First-principles data

Calculations on a neutral Ru monovacancy (V_{Ru}) (next to 1 Ag, 7 Al, 2 Co and 4 Ru) in Ru3CoAgAl5 in Cm (simulation box of 30 atoms) with HISS yield a DOS within ~0.4 eV of EF of 0.225 states/eV per atom, a spin polarization near the Fermi level of -4.90 %, a cell spin magnetic moment of 9.012 μB and a largest local spin magnetic moment μ_spin of 2.531 μB.

With r2SCAN, we obtain for Ba3Fe2InO9 in P-3m1 a DOS within ~0.4 eV of EF of 0.153 states/eV per atom, a spin polarization near the Fermi level of 52.43 % and a largest local spin magnetic moment μ_spin of 3.027 μB.

With OFR2, we obtain for Hf2NiAs in P21/m a DOS within ~0.4 eV of EF of 0.636 states/eV per atom.

With PBEsol, we obtain for Au7AgSn2Sb2 in C2/m a DOS within ~0.4 eV of EF of 0.401 states/eV per atom.

Calculations on Nb substituting for Mo (site 1 of 3) in Ta2Mo3C2N3 in P3m1 (1 in 12) with r2SCAN yield a DOS within ~0.4 eV of EF of 0.187 states/eV per atom.

With PBEsol, we obtain for As on the N site (As_{N}) (site 2 of 3) in Zr6CN5 in C2/m (6.67% As doping) a DOS within ~0.4 eV of EF of 0.310 states/eV per atom.

With vdW-DF2, we obtain for Pb on the Pt site (Pb_{Pt}) in RuPtNiAl3 in P4mm (1 out of 4) a DOS within ~0.4 eV of EF of 0.367 states/eV per atom.

Calculations on Ga on the Zn site (Ga_{Zn}) in CuZnAs in F-43m (1 out of 8) with HSE03 yield a DOS within ~0.4 eV of EF of 0.201 states/eV per atom.

Calculations on a neutral Ca vacancy (next to 3 Al, 6 Ca and 5 Mg) in Ca3Mg2Al in Cmmm (36-atom cell) with HSE06 yield a DOS within ~0.4 eV of EF of 0.590 states/eV per atom.

With sX-LDA, we obtain for a neutral Au monovacancy (V_{Au}) (next to 6 In and 3 Y) in YAuIn in P31m (simulation box of 27 atoms) a DOS within ~0.4 eV of EF of 0.454 states/eV per atom.

Calculations on Tl on the Al site (Tl_{Al}) (next to 6 Al and 6 Mn) in MnAl2 in Cmcm (1 out of 24) with PBEsol (remark: not the ground state) yield a DOS within ~0.4 eV of EF of 0.543 states/eV per atom, a spin polarization near the Fermi level of -31.53 %, a cell spin magnetic moment of 20.05 μB and a largest local spin magnetic moment μ_spin of 1.939 μB.

With PBEsol, we obtain for Ge on the In site (Ge_{In}) in ordered In0.25Ga0.75 in P4mm (1 out of 8) a DOS within ~0.4 eV of EF of 0.396 states/eV per atom.

With HSE06, we obtain for SrMg2Rh in R3m a DOS within ~0.4 eV of EF of 0.389 states/eV per atom.

With PBEsol, we obtain for Au on the Ni site (Au_{Ni}) in Rh2NiAl in Fm-3m (1 out of 8) a DOS within ~0.4 eV of EF of 1.051 states/eV per atom, a spin polarization near the Fermi level of -33.88 %, a cell spin magnetic moment of 12.14 μB and a largest local spin magnetic moment μ_spin of 0.890 μB.

Calculations on Hf substituting for Nb (site 1 of 2) in NbRh in P2/m (1 in 12) with BEEF-vdW yield a DOS within ~0.4 eV of EF of 0.869 states/eV per atom.

With AM05, we obtain for Bi on the Zr site (Bi_{Zr}) (8-fold site) in Mn5Si3-type Zr5Si3 (10% Bi doping) a DOS within ~0.4 eV of EF of 0.666 states/eV per atom.

With r2SCAN+SOC, we obtain for a neutral Te-on-Rh antisite (4-fold site) in Rh2Te in P31m (27-atom cell) (remark: doubtful: a label or description may not fit the structure that was computed) a DOS within ~0.4 eV of EF of 0.438 states/eV per atom.

With OFR2, we obtain for MgZr4InC2 in P-6m2 a DOS within ~0.4 eV of EF of 0.550 states/eV per atom.

With HSE06, we obtain for ordered Ta0.5Nb2.5B4 in C2 a DOS within ~0.4 eV of EF of 0.243 states/eV per atom and an excess enthalpy over a mechanical mixture of Immm Ta3B4 and Immm Nb3B4 of -4.300 meV atom⁻¹.

With SOGGA, we obtain for SrCu3Ge2 in P63/mmc a DOS within ~0.4 eV of EF of 0.391 states/eV per atom.

With optB88-vdW, we obtain for Ni in Fm-3m a DOS within ~0.4 eV of EF of 1.519 states/eV per atom, a spin polarization near the Fermi level of -64.14 % and a largest local spin magnetic moment μ_spin of 0.626 μB. As measured, it has an ordered moment of 0.62 μB (for Ni, neutron scattering).

With r2SCAN, we obtain for TiPt8 in I4/mmm a DOS within ~0.4 eV of EF of 0.799 states/eV per atom.

With r2SCAN, we obtain for HfV3In2C2 in P3m1 a DOS within ~0.4 eV of EF of 0.624 states/eV per atom.

With AM05, we obtain for Sn substituting for Bi in Pt5InBi in P4/mmm (1 in 4) a DOS within ~0.4 eV of EF of 0.402 states/eV per atom.

With HSE12s, we obtain for MgTi5N6 in C2/m a DOS within ~0.4 eV of EF of 0.262 states/eV per atom.

Calculations on Pb substituting for Ge in ScGe in Pnma (25% Pb) with HISS yield a DOS within ~0.4 eV of EF of 0.370 states/eV per atom.

With HSE06, we obtain for Ba6Ga5O in R-3c (remark: doubtful: the average over energy may be far from the value at the Fermi level itself, and can even change the other way) a DOS within ~0.4 eV of EF of 0.405 states/eV per atom.

With MS1, we obtain for Co4IrAl5 in C2/m a DOS within ~0.4 eV of EF of 0.443 states/eV per atom.

Calculations on Mo on the Fe site (Mo_{Fe}) (site 1 of 3) in Fe3Co5 in P4mm (1 out of 12) with r2SCAN yield a DOS within ~0.4 eV of EF of 0.701 states/eV per atom, a spin polarization near the Fermi level of -53.01 %, a cell spin magnetic moment of 69.49 μB and a largest local spin magnetic moment μ_spin of 3.088 μB.

Calculations on YMn8Fe4 in Immm with PBEsol (remark: doubtful) yield a DOS within ~0.4 eV of EF of 1.323 states/eV per atom, a spin polarization near the Fermi level of 3.60 % and a largest local spin magnetic moment μ_spin of 1.243 μB.

With PBEsol, we obtain for Mo on the Hf site (Mo_{Hf}) in CaHfCu4Al2 in P-6m2 (1 out of 4) a DOS within ~0.4 eV of EF of 0.426 states/eV per atom.

Calculations on Zn on the Ga site (Zn_{Ga}) in VGa2Al8 in P-1 (1 out of 6) with r2SCAN+SOC yield a DOS within ~0.4 eV of EF of 0.396 states/eV per atom.